First-principles data

PBE predicts that L10 NiCu (space group P4/mmm) (+1.5% biaxial strain in the (100) plane) has a cell parameter along the c axis of 3.661 angstrom, a density of 8.817 g/cm^3, a ⟨dNN⟩ of 2.475 angstrom, a distance from nickel to the closest atom in its first coordination shell of 2.475 angstrom and a maximum distance from Ni to its first-shell neighbors of 2.549 angstrom.
PBEsol gives MoWO6 (space group P4mm) (+1.5% uniaxial strain along [100]) a cell parameter along the c axis of 3.973 angstrom, a density of 5.584 g/cm^3, a ⟨dNN⟩ of 1.809 angstrom, a maximum distance from O to its first-shell neighbors of 1.901 angstrom and an average strain perpendicular to the loading direction of -0.544 %.
PBE gives SnNaP (space group P6₃mc) (under biaxial strain of +1% in the (101̄0) plane) a cell parameter along the c axis of 11.86 angstrom, a density of 3.590 g/cm^3, a ⟨dNN⟩ of 2.744 angstrom, a distance from sodium to the closest atom in its first coordination shell of 2.974 angstrom, a maximum distance from Na to its first-shell neighbors of 2.983 angstrom and an out-of-plane strain ε⊥ for the (101̄0) orientation of -0.404 %. Experiment gives unstrained SnNaP (P63mc) a = 3.882, c = 11.68 Å (298 K, powder XRD).
PBEsol predicts that PtPN3 (space group Amm2) (remark: doubtful) has a cell parameter along the c axis of 10.29 angstrom.
PBEsol gives CdPb₃SeTe₃ (space group Pmmm) (-2.4% strain applied along the [010] axis) (remark: doubtful) a cell parameter along the c axis of 8.798 angstrom.
PBE predicts that Ni₂ZrSrSb₂ (space group R3m) (remark: doubtful) has a cell parameter along the c axis of 24.26 angstrom.
PBE predicts that TaTiO₄ (space group I4̄m2) (+1% strain applied along the [100] axis) has a cell parameter along the c axis of 9.874 angstrom, a density of 6.364 g/cm^3, a ⟨dNN⟩ of 1.997 angstrom, a distance from oxygen to the closest atom in its first coordination shell of 1.984 angstrom, a maximum distance from O to its first-shell neighbors of 2.116 angstrom and an average strain perpendicular to the loading direction of -0.457 %.
PBEsol predicts that Mg₂BVO₆ (space group R3) (-4.5% strain applied along the [112̄0] axis) has a cell parameter along the c axis of 14.35 angstrom, a density of 3.680 g/cm^3, a ⟨dNN⟩ of 1.634 angstrom, a distance from vanadium to the closest atom in its first coordination shell of 1.691 angstrom, a maximum distance from V to its first-shell neighbors of 1.696 angstrom and an average strain perpendicular to the loading direction of 1.278 %.
PBEsol gives Ga₆InAs₇ (space group R3m) (under biaxial strain of +1.6% in the (112̄0) plane) a cell parameter along the c axis of 70.61 angstrom, a density of 5.226 g/cm^3, a ⟨dNN⟩ of 2.483 angstrom, a distance from arsenic to the closest atom in its first coordination shell of 2.469 angstrom, a maximum distance from As to its first-shell neighbors of 2.657 angstrom and an out-of-plane strain ε⊥ for the (112̄0) orientation of -0.875 %.
PBE gives SiSn (space group R3m) (-0.75% uniaxial strain along [11-20]) a cell parameter along the c axis of 52.97 angstrom, a density of 4.385 g/cm^3, a ⟨dNN⟩ of 2.556 angstrom, a distance from tin to the closest atom in its first coordination shell of 2.603 angstrom, a maximum distance from Sn to its first-shell neighbors of 2.878 angstrom and an average strain perpendicular to the loading direction of 0.209 %.
PBE predicts that PtPdAsI (space group P3m1) (remark: doubtful) has a cell parameter along the c axis of 6.684 angstrom.
PBE predicts that Al₂ScIn₃N₆ (space group P31m) (-0.8% strain applied along the [112̄0] axis) has a cell parameter along the c axis of 5.501 angstrom, a density of 5.283 g/cm^3, a ⟨dNN⟩ of 1.997 angstrom, a distance from nitrogen to the closest atom in its first coordination shell of 1.890 angstrom, a maximum distance from N to its first-shell neighbors of 2.201 angstrom and an average strain perpendicular to the loading direction of 0.242 %.
PBE gives MoHfN₂ (space group P3̄m1) (under biaxial strain of +1.6% in the (101̄0) plane) a cell parameter along the c axis of 5.900 angstrom, a density of 11.14 g/cm^3, a ⟨dNN⟩ of 2.243 angstrom, a distance from molybdenum to the closest atom in its first coordination shell of 2.229 angstrom, a maximum distance from Mo to its first-shell neighbors of 2.235 angstrom and an out-of-plane strain ε⊥ for the (101̄0) orientation of -1.047 %.
PBE gives Zn₂MgO₃ (space group P6₃mc) (under biaxial strain of +3% in the (101̄0) plane) a cell parameter along the c axis of 16.20 angstrom, a density of 4.428 g/cm^3, a ⟨dNN⟩ of 2.012 angstrom, a distance from magnesium to the closest atom in its first coordination shell of 1.995 angstrom, a maximum distance from Mg to its first-shell neighbors of 2.030 angstrom and an out-of-plane strain ε⊥ for the (101̄0) orientation of -2.938 %.
PBEsol gives tetragonal lead titanate (+1.6% strain applied along the [110] axis) (remark: doubtful) a cell parameter along the c axis of 4.102 angstrom and an average strain perpendicular to the loading direction of -0.990 %. Measurements on unstrained PbTiO3 (tetragonal perovskite type, P4mm) find a = 3.896, c = 4.136 Å.
PBEsol predicts that LiInTe2 (space group R3m) (remark: doubtful) has a cell parameter along the c axis of 21.70 angstrom.
r²SCAN+rVV10 gives α-molybdenum ditelluride (+2% strain applied along the [112̄0] axis) a cell parameter along the c axis of 14.15 angstrom, a density of 7.458 g/cm^3, a ⟨dNN⟩ of 2.718 angstrom, a distance from molybdenum to the closest atom in its first coordination shell of 2.718 angstrom, a maximum distance from Mo to its first-shell neighbors of 2.735 angstrom and an average strain perpendicular to the loading direction of -0.455 %. Experimentally, unstrained MoTe2 (hexagonal, P63/mmc) has a = 3.52, c = 13.97 Å and a density of 7.7 g/cm³ (298 K).
LDA gives Pd₃Pt₃La₂ (space group P4̄m2) (under biaxial strain of -1% in the (100) plane) a cell parameter along the c axis of 8.150 angstrom, a density of 14.02 g/cm^3, a ⟨dNN⟩ of 2.888 angstrom, a distance from platinum to the closest atom in its first coordination shell of 2.887 angstrom, a maximum distance from Pt to its first-shell neighbors of 2.931 angstrom and an out-of-plane strain ε⊥ for the (100) orientation of 1.220 %.
PBE predicts that AlN (aluminum nitride) (under biaxial strain of +1% in the (101̄0) plane) has a cell parameter along the c axis of 5.067 angstrom, a density of 3.157 g/cm^3, a ⟨dNN⟩ of 1.906 angstrom, a distance from aluminum to the closest atom in its first coordination shell of 1.906 angstrom, a maximum distance from Al to its first-shell neighbors of 1.926 angstrom and an out-of-plane strain ε⊥ for the (101̄0) orientation of -0.588 %. Measurements on unstrained AlN (2H, P63mc) find a density of 3.26 g/cm³. Measurements on unstrained AlN (P63mc) find a = 3.11, c = 4.982 Å (fully relaxed).
PBEsol predicts that MnFe2Al (space group I4/mmm) (+1.5% biaxial strain in the (100) plane) has a cell parameter along the c axis of 5.670 angstrom, a density of 7.180 g/cm^3, a ⟨dNN⟩ of 2.421 angstrom, a distance from aluminum to the closest atom in its first coordination shell of 2.425 angstrom, a maximum distance from Al to its first-shell neighbors of 2.457 angstrom and an out-of-plane strain ε⊥ for the (100) orientation of -0.770 %.
PBE predicts that Ag2ZnSiSe4 (space group I-4) (+2% uniaxial strain along [100]) has a cell parameter along the c axis of 10.93 angstrom, a density of 5.197 g/cm^3, a ⟨dNN⟩ of 2.433 angstrom, a distance from silver to the closest atom in its first coordination shell of 2.655 angstrom, a maximum distance from Ag to its first-shell neighbors of 2.709 angstrom and an average strain perpendicular to the loading direction of -0.804 %.
PBE gives CrMoN2 (space group P-3m1) (+0.5% biaxial strain in the (10-10) plane) (remark: doubtful) a cell parameter along the c axis of 5.425 angstrom, a density of 7.936 g/cm^3, a ⟨dNN⟩ of 2.077 angstrom, a distance from nitrogen to the closest atom in its first coordination shell of 2.046 angstrom, a maximum distance from N to its first-shell neighbors of 2.174 angstrom and an out-of-plane strain ε⊥ for the (101̄0) orientation of -0.324 %.
PBE predicts that ordered PbW₀.₅Mo₀.₅O₄ (space group I4̄) (under biaxial strain of +3% in the (100) plane) has a cell parameter along the c axis of 12.64 angstrom, a density of 7.090 g/cm^3, a ⟨dNN⟩ of 1.931 angstrom, a distance from tungsten to the closest atom in its first coordination shell of 1.800 angstrom, a maximum distance from W to its first-shell neighbors of 1.817 angstrom and an out-of-plane strain ε⊥ for the (100) orientation of -3.144 %. In the lab, unstrained PbW0.5Mo0.5O4 (alloy, tungstenian wulfenite (chillagite), I41/a) shows a density of 7.5 g/cm³ (single crystal, natural mineral, specific gravity, W:Mo about 1:1).
PBE gives In₃Sb (space group Pmm2) (remark: doubtful) a cell parameter along the c axis of 6.111 angstrom.
PBEsol gives TaCu₃Te₃Se (space group R3m) (under biaxial strain of +2.4% in the (101̄0) plane) a cell parameter along the c axis of 10.44 angstrom, a density of 6.854 g/cm^3, a ⟨dNN⟩ of 2.496 angstrom, a distance from copper to the closest atom in its first coordination shell of 2.425 angstrom and a maximum distance from Cu to its first-shell neighbors of 2.985 angstrom.
PBEsol predicts that 2H-gallium antimonide (under biaxial strain of -1% in the (101̄0) plane) has a cell parameter along the c axis of 7.028 angstrom, a density of 5.653 g/cm^3, a ⟨dNN⟩ of 2.630 angstrom, a distance from antimony to the closest atom in its first coordination shell of 2.630 angstrom, a maximum distance from Sb to its first-shell neighbors of 2.638 angstrom and an out-of-plane strain ε⊥ for the (101̄0) orientation of 0.647 %. As measured, unstrained GaSb (F-43m) has a density of 5.6137 g/cm³ (single crystal, 298 K).
PBEsol gives In3GaO6 (space group R3) (+1.2% biaxial strain in the (11-20) plane) a cell parameter along the c axis of 14.39 angstrom, a density of 7.021 g/cm^3, a ⟨dNN⟩ of 2.052 angstrom, a distance from indium to the closest atom in its first coordination shell of 2.109 angstrom, a maximum distance from In to its first-shell neighbors of 2.304 angstrom and an out-of-plane strain ε⊥ for the (112̄0) orientation of -1.082 %.
PBEsol gives Cu₂BaS₂ (space group I4/mmm) (-1% strain applied along the [100] axis) a cell parameter along the c axis of 12.46 angstrom, a density of 5.997 g/cm^3, a ⟨dNN⟩ of 2.528 angstrom, a distance from sulfur to the closest atom in its first coordination shell of 2.358 angstrom, a maximum distance from S to its first-shell neighbors of 2.367 angstrom and an average strain perpendicular to the loading direction of 0.237 %. Experiment gives Cu2BaS2 (I4/mmm) a = 3.907, c = 12.648 Å (film, grazing-incidence X-ray diffraction).
PBE predicts that GaCu₂N₂I (space group I4̄m2) (remark: doubtful) has a cell parameter along the c axis of 11.14 angstrom.
PBEsol gives Zn₂PdTi (space group P4/mmm) (under biaxial strain of +1.6% in the (100) plane) a cell parameter along the c axis of 6.521 angstrom, a density of 8.171 g/cm^3, a ⟨dNN⟩ of 2.633 angstrom, a distance from palladium to the closest atom in its first coordination shell of 2.600 angstrom, a maximum distance from Pd to its first-shell neighbors of 2.600 angstrom and an out-of-plane strain ε⊥ for the (100) orientation of -2.520 %.
PBEsol predicts that Fe₂AsCl (space group P6̄m2) (remark: doubtful) has a cell parameter along the c axis of 5.597 angstrom and a mean Cl-site bond distance (CN = 6) of 2.644 angstrom.
PBEsol gives AlSc₂N₃ (space group R3) (remark: doubtful) a cell parameter along the c axis of 13.43 angstrom.